DFT results

Ge$_{5}$SiAsP$_{5}$, 2D sheet by DFT (LDA) (remark: doubtful) -> electron affinity (EA) 4.5 eV
AlSb (space group F-43m), (110) surface, 8.8 Å film by hybrid DFT (HSE06) -> electron affinity (EA) 3.9 eV [experimental value: electron affinity = 3.65 eV (single crystal, (110) face, photoelectric threshold minus gap)]
HfO2 (space group P42/nmc), (100) surface, 8.9 Å film by vdW-DF-cx -> electron affinity (EA) 1.8 eV [experimental value: HfO2 (phase not stated): electron affinity = 2.7 eV]
tetragonal TlSe (space group I4/mcm), (101) surface, 5.4 Å film by PBE0@PBE -> electron affinity (EA) 4.0 eV
GeSnO$_{4}$ (010) (space group Cmmm), 13.1 Å slab by HSE06@PBE -> electron affinity (EA) 6.3 eV
Zn5Se2Te3 (space group R3m), (11-20) surface, 8.5 Å film by DFT (PBE) -> electron affinity (EA) 3.7 eV
MgZnSe$_{2}$ (10-10) (space group R-3m), 4.4 Å slab by r2SCAN+rVV10 -> electron affinity (EA) 4.3 eV
tetragonal sodium tetrahydridoborate (001) (space group P4$_{2}$/nmc), 8.7 Å slab by DFT (r2SCAN) -> electron affinity (EA) 0.5 eV
WS2 (space group P63/mmc), sheet, 2 layers by optB88-vdW -> electron affinity (EA) 4.1 eV [experimental value: WS2 (R3m): electron affinity = 3.62 eV (film, 1 layer, inverse photoemission with UPS)]
copper indium ditelluride (space group P-4m2), 2D sheet, 2 ML by PBE+D3(BJ) -> electron affinity (EA) 4.0 eV
Zn$_{2}$SeS (11-20) (space group P3m1), 7.8 Å slab by DFT (PBEsol) -> electron affinity (EA) 3.6 eV
LuScNi$_{2}$Sb$_{2}$ (11-20) (space group R3m), 4.3 Å slab by DFT (r2SCAN) -> electron affinity (EA) 3.3 eV